Simulation summary

## trigonal SnPtS₄ [P3̄m1, no. 164]
PBE0 results
computed band gap: 2.30 eV

## GaAl2N2P [P3m1]
LDA results
remark: doubtful: it includes the strain energy of another functional's geometry
formation energy: -0.75 eV/atom

## rhombohedral AlB₄As₅ [R3m, no. 160]
HSE06 results
computed band gap: 0.58 eV

## monoclinic YTl₂BiSeS₃ [Pm, no. 6]
PBEsol results
hole mass (harmonic mean over directions): 0.352 m_e
shear modulus (Hill average): 25.35 GPa
Young's modulus (Hill average): 64.55 GPa
highest zone-centre vibration of the computed cell: 245.0 cm⁻¹
energy of mixing from YTl2BiS4 and YTl2BiSe4 in the P2/m structure: 6.962 meV/atom
Poisson's ratio (Hill average): 0.273

## Ca2Hf3O8 [C2/m]
r²SCAN+D3(BJ) results
remark: doubtful: it includes the strain energy of another functional's geometry
formation energy: -3.66 eV/atom

## NaMg4Sb3 [P4/mmm], at 2 GPa
PBEsol results
remark: doubtful: differences from other cells or methods may come from unequal k-meshes, smearings or other settings; without LO-TO splitting
highest zone-center phonon frequency: 283 cm-1

## orthorhombic CaYGe₂ [Amm2, no. 38], on the lattice of CaYSi2
HSEsol results
computed band gap: 0.00 eV

## orthorhombic Pt₂PdB [Imma, no. 74]
MS-PBEl results
density of states within about 0.4 eV of the Fermi level: 0.535 states/eV per atom

## tetragonal AgCu₂AsTe₄ [I4̄2m, no. 121], +1.6% biaxial strain in the (001) plane, other dimensions held
HSE06 results
energy relative to the unstrained cell: 4.594 meV/atom
mean in-plane stress, positive in tension: 1.567 GPa

## rhombohedral CuPtF₆ [R3̄, no. 148]
r2SCAN results
volume: 12.1 Å³/atom
expt.: CuPtF6 (P-1): volume = 12.28 Å³/atom (diffraction)

## hexagonal LaLuNi₆Cu₄ [P6/mmm, no. 191]
HSE06 results
formation energy: -0.17 eV/atom

## L12 Mn3Ge [Pm-3m], -1.2% uniaxial strain along [001]
HSE06 results
remark: doubtful; without LO-TO splitting
highest zone-center phonon frequency: 228 cm-1

## Y2Ir3Ga [R-3m]
PET-OMat-S (machine-learned potential) results
shear modulus (Hill average): 64.39 GPa
Young's modulus (Hill average): 170.5 GPa
elastic constant C11: 274.6 GPa
elastic constant C12: 93.95 GPa
elastic constant C13: 108.8 GPa
elastic constant C33: 278.7 GPa

## rhombohedral Cd₃S₂Se [R3m, no. 160]
HSE06 results
computed band gap: 1.67 eV

## V6Al2C [Immm]
PBEsol results
density of states within about 0.2 eV of the Fermi level: 0.700 states/eV per atom
shear modulus (Hill average): 84.01 GPa
Young's modulus (Hill average): 220.4 GPa
Poisson's ratio (Hill average): 0.312
longitudinal speed of sound in a polycrystal: 7.540 km/s
transverse speed of sound in a polycrystal: 3.942 km/s

## rhombohedral ordered Zr₀.₅Hf₀.₅N [R3̄m, no. 166]
PBEsol results
resistivity times mean free path, ρλ (in the basal plane): 6.995 10⁻¹⁶ Ω m²
resistivity times mean free path, ρλ (along c): 8.097 10⁻¹⁶ Ω m²